According to DFT (PBEsol), ZnCdO2 (#160) has a mean atomic volume of 14 Å3/atom.
At the PW91 level, BiCd2Cl (#160) (remark: doubtful) shows a mean Fermi velocity ⟨vF⟩ of 3.405 10⁵ m/s.
According to HSE06 hybrid DFT, Rb2Te (P63/mmc) has a calculated E_gap of 2.5 eV. In the lab, Rb2Te (phase not stated) shows a band gap of 3.3 eV.
According to MS2, Nb3Ta2C5 (#71) has a calculated E_gap of 0.0 eV.
At the DFT (PBEsol) level, Mn2OS (#166) (NM calculation) shows a mass density of 6.884 g/cm3 and a mean nearest-neighbour distance of 2.125 Å.
At the DFT (PBEsol) level, bismuth scandate (#62) (under uniaxial strain of +1.5% in the [100] direction) shows an electron effective mass m* of 0.55 mₑ.
At the AM05 level, sodium gallium hydride (#137) shows a ΔHf of -0.1 eV per atom.
At the LAK level, VZrSe4 (#7) shows a magnetic moment per atom of 0.2 μB/atom.
According to DFT (PBEsol), Hg2Ag3Zr3 (#25) (at 2 gigapascals) has a mean atomic volume of 19 Å3/atom.
At the DFT (PBEsol) level, SnSi3 (#5) shows a DOS near EF (about ±0.2 eV) of 0.171 states/eV per atom.
According to DFT (PBEsol), PtNiCu4Ga4 (P4mm) has a unit cell dimension a of 3.121 Å, a cell parameter along the c axis of 13.45 Å, a mass density of 9.973 g/cm3 and a mean nearest-neighbour distance of 2.526 Å.
At the r2SCAN meta-GGA level, CuCoAl2 (#123) (under uniaxial strain of +2.4% in the [110] direction) (remark: without LO-TO splitting) shows a highest-frequency Γ mode without LO–TO splitting of 374 cm-1.
According to HSE06+D3(BJ), Zn3MgS2Se2 (#6) has a calculated smallest direct gap of 2.708 eV.
According to DFT (PBEsol), Zn4MgO5 (#160) (biaxially strained by -0.5% in the (0001) plane) has a unit cell dimension a of 3.207 Å, a cell parameter along the c axis of 39.49 Å, a mass density of 5.183 g/cm3, a mean nearest-neighbour distance of 1.965 Å, a shortest Zn nearest-neighbour distance of 1.965 Å and a maximum distance from Zn to its first-shell neighbors of 1.973 Å.
At the DFT (PBEsol) level, alpha-quartz silica (biaxially strained by +1.6% in the (0001) plane) shows a mean atomic volume of 12 Å3/atom. When unstrained SiO2 (P3221) is measured, the volume is 12.54 Å³/atom (diffraction).
According to DFT (PBEsol), B7N6P (#119) has a mean atomic volume of 7 Å3/atom.
According to DFT (PBEsol), β-gallium(III) oxide (#12) (under uniaxial strain of +4.5% in the [100] direction) has a mean atomic volume of 11 Å3/atom. Experiment gives unstrained Ga2O3 (C2/m) a volume of 10.44 Å³/atom (273 K, diffraction).
According to HSE06 hybrid DFT, a 2D slab of Ga2TeSe (remark: doubtful) has an electron affinity χ of 3.4 eV.
According to mBJ, NbTaLi2O6 (#146) (biaxially strained by -0.8% in the (0001) plane) has a calculated E_gap of 4.5 eV.
According to DFT (PBE), GeSi3O8 (#65) (+1.6% biaxial strain parallel to (001), zero out-of-plane strain) has an electron effective mass m* of 0.40 mₑ.
According to DFT (PBE), NiPd4Sr4P5 (#63) has a ΔHf of -0.9 eV per atom.
At the DFT (PBEsol) level, Ga2Zr3 (#127) (biaxially strained by -1.5% in the (001) plane) shows a DOS near EF (about ±0.2 eV) of 1.133 states/eV per atom and a half-trace of the in-plane stress tensor (compression negative) of -3.188 GPa.
At the MACE-MPA-0 (machine-learned potential) level, NbTiN2 (#166) shows a lowest ω_opt(Γ) (< 0 if imaginary) of 106.2 cm-1.
According to r2SCAN meta-GGA, W4N3 (#139) (at 2 gigapascals) has a DOS near EF (about ±0.2 eV) of 0.689 states/eV per atom.
At the MACE-MPA-0 (machine-learned potential) level, Sn3Ge5C2 (#44) (biaxially strained by +3% in the (001) plane) shows a mean atomic volume of 22 Å3/atom.
According to r2SCAN meta-GGA, VTiCSi (#160) has a ΔHf of -0.6 eV per atom.
According to CHGNet 0.3.0 (machine-learned potential), HfTiSi2 (Pmc21) (+1.5% biaxial strain in the (001) plane) has a strain energy of 2.745 meV/atom and a half-trace of the in-plane stress tensor (compression negative) of 1.729 GPa.
According to PET-OMAD-S (machine-learned potential), TiO2 (P3221) (+0.8% biaxial strain in the (0001) plane) has a mean atomic volume of 20 Å3/atom. Experimentally, unstrained TiO2 (P42/mnm) has a volume of 10.40 Å³/atom (diffraction).
At the DFT-LDA level, Pb5STe4 (#12) shows a mean atomic volume of 30 Å3/atom.
According to DFT (PBE), Al3In5N4P4 (#156) (biaxially strained by +2% in the (0001) plane) has a strain perpendicular to the (0001) plane of -1.303 %.
According to DFT-LDA, AuCo3La2Si4 (#115) has a calculated E_gap of 0.0 eV.
According to PBE+U, AlHo2GdO6 (#36) has a mean atomic volume of 13 Å3/atom.